Simulation summary

## half-Heusler CoZrSb
r2SCAN meta-GGA results
modulus of elasticity in shear: 86 GPa
Young's modulus: 216 GPa
lab value: Young's modulus = 201 GPa

## Mg₂ZnP₂ (magnesium zinc phosphide) in P3m1
r²SCANh results
theoretical band gap: 1.84 eV

## Bi₄Ni₂O₉ (bismuth nickel oxide) in Pna2₁
r²SCAN+U results
total magnetic moment per atom: 0.00 μ_B/atom

## Sr2FeCrAsO3 in P4/nmm
r2SCAN meta-GGA results
calculated density: 5.52 g/cm3
energy relative to competing phases: -32 meV per atom
cohesive energy: 5.03 eV/atom

## CoBe₈Ga intermetallic in R-3m, spin-orbit: if heavy
phonons alone in r²SCAN, at 300 K results
phonon-limited electrical resistivity at 300 K: 28.72 μΩ·cm
conduction-electron mean free path at 300 K calculated with r2SCAN plus any correction for spin-orbit interaction: 6.3 nm

## MgCdZn₂As₄ (magnesium cadmium zinc arsenide) in P2₁
r2SCAN meta-GGA results
K0: 61 GPa

## HoNbO₃ (holmium niobium oxide) in Ima2
HSE06 hybrid DFT results
remark: 4f levels left out
theoretical band gap: 2.19 eV

## SrIn₂P₂ (strontium indium phosphide) in P6₃/mmc
r²SCAN+rVV10 results
total magnetic moment per atom: 0.00 μ_B/atom